DFT results

* YW6P4Cl4 in No. 2, -2.4% uniaxial strain along [010]: PET-MAD-S 1.6 (machine-learned potential) volume 19 Å³/atom
* 2H delafossite copper aluminum oxide: LDA (VWN) calculated band gap 2.0 eV
* YScGaN3 in No. 156: PBEsol electron effective mass 0.35 m_e
* Ni3Au2Cd3 in Pmmm, +1.6% biaxial strain in the (001) plane: PET-OMAD-S (machine-learned potential) energy relative to the unstrained cell 3.421 meV/atom, mean in-plane stress, positive in tension 2.092 GPa
* t-tellurium: PBE+D3(BJ) lattice constant a 4.315 Å, lattice constant c 5.973 Å, density 6.601 g/cm³, mean distance to the nearest neighbour 2.914 Å, shortest distance from Te to another atom 2.914 Å [measured: a = 4.457, c = 5.926 Å (α (γSe type), 298 K), density = 6.24 g/cm³ (hexagonal (trigonal symmetry), 298 K)]
* Ti2Si3C5 in No. 160, +2.4% biaxial strain in the (0001) plane: rSCAN hole mass (harmonic mean over directions) 2.139 m_e
* Ba3P2As4I4 in P3m1: PBE density of states within about 0.4 eV of the Fermi level 0.642 states/eV per atom
* PdCo3Si8 in Cmmm: PBE (remark: doubtful: it includes the strain energy of another functional's geometry) formation energy -0.4 eV/atom
* Rb6OBr4 in No. 167, on the lattice of Cs6OBr4: HSE06+D3(BJ) calculated smallest direct gap 2.575 eV
* CoPdNi2Si8 in No. 8, at 6 GPa: WC density of states within about 0.4 eV of the Fermi level 0.200 states/eV per atom
* ordered Sn1.5Ge0.5C in No. 156: PET-OMAD-S (machine-learned potential) formation energy 0.7 eV/atom
* PtCu3Al4 in No. 123, +1.5% biaxial strain in the (001) plane: EAM (force field) volume 15 Å³/atom
* D022 MoAl3: r2SCAN density of states within about 0.2 eV of the Fermi level 0.665 states/eV per atom, mean Fermi velocity 3.654 10⁵ m/s
* Cs2LiGaCl6 in No. 225: SevenNet-0 (machine-learned potential) (remark: without LO-TO splitting) highest zone-center phonon 266 cm-1
* NaLiMn2S4 in No. 25, +1% biaxial strain in the (001) plane: vdW-DF2 (remark: not the ground state) magnetic moment 1.0 μB/atom
* Sr2SiN2Cl2 in No. 12: r²SCAN+rVV10 (remark: without LO-TO splitting) highest zone-center phonon 1286 cm-1
* Mn4Sn2CN in No. 164: WC magnetic moment 0.9 μB/atom
* ordered W0.5Mo0.5 in No. 65, +2% biaxial strain in the (100) plane: EAM (force field) volume 16 Å³/atom
* In2GaAlP4 in No. 115, +0.5% biaxial strain in the (001) plane: HSE06@PBE calculated band gap 2.0 eV [measured: unstrained Al0.25Ga0.25In0.5P (alloy, F-43m): band gap = 2.25 eV (disordered alloy, at direct-indirect crossover composition)]
* K3Li3PAs in R3m, +1.6% biaxial strain in the (0001) plane: HSE06@PBE calculated band gap 1.7 eV
* rutile tin dioxide, +1% biaxial strain in the (001) plane: PBE (remark: without LO-TO splitting) highest zone-center phonon 690 cm-1 [measured: unstrained SnO2 (rutile, P42/mnm): highest zone-centre phonon = 779.5 cm⁻¹ (powder, 80 K, Raman spectroscopy)]
* InGaAl2N4 in No. 111, at 5 GPa: GW (G0W0@PBEsol) calculated band gap 2.9 eV
* CdZnSeTe in No. 156, +0.75% biaxial strain in the (11-20) plane: PBE hole mass (harmonic mean over directions) 0.176 m_e, energy relative to the unstrained cell 0.714 meV/atom, mean in-plane stress, positive in tension 0.582 GPa
* cubic cesium tin bromide in No. 221, +2% uniaxial strain along [110]: GW (G0W0@PBE) calculated smallest direct gap 1.362 eV
* NbMoO5 in No. 38, -1.5% uniaxial strain along [001]: PBE density of states within about 0.2 eV of the Fermi level 0.263 states/eV per atom, spin polarisation near the Fermi level 14.02 %, largest spin moment on one atom 0.588 μB
* In5AlN6 in R3: r2SCAN calculated band gap 0.6 eV
* PtFe in No. 123, on the lattice of NiFe: BLYP density of states within about 0.2 eV of the Fermi level 1.056 states/eV per atom, mean Fermi velocity 3.762 10⁵ m/s, spin polarisation near the Fermi level 7.48 %, largest spin moment on one atom 2.253 μB [measured: unstrained PtFe (CuAuI type, P4/mmm): ordered moment = 2.8 μB (for Fe, 300 K, atomically ordered)]
* pyrochlore Bi2Sn2O7 in Fd-3m, at 3 GPa: HSE06@PBE calculated smallest direct gap 4.152 eV
* Mg2SnSiN4 in No. 82: LDA lowest optical phonon at the zone centre (negative if imaginary) 229.6 cm⁻¹, mean electronic relative permittivity 5.095
* RbZn4As3 in No. 123, +0.75% biaxial strain in the (001) plane: PBE energy relative to the unstrained cell 0.691 meV/atom, mean in-plane stress, positive in tension 0.614 GPa
* PbI2 in P42/mnm: PBEsol density 5.674 g/cm³, mean distance to the nearest neighbour 3.193 Å, lattice constant a 7.550 Å, lattice constant c 4.734 Å, mean distance from the I site to its 3 nearest neighbours 3.194 Å [measured: PbI2 (P-3m1): density = 6.2 g/cm³ (300 K)]
* CaF2 in Fm-3m, -0.5% biaxial strain in the (111) plane: LDA volume 13 Å³/atom [measured: unstrained CaF2 (Fm-3m): volume = 13.59 Å³/atom (diffraction)]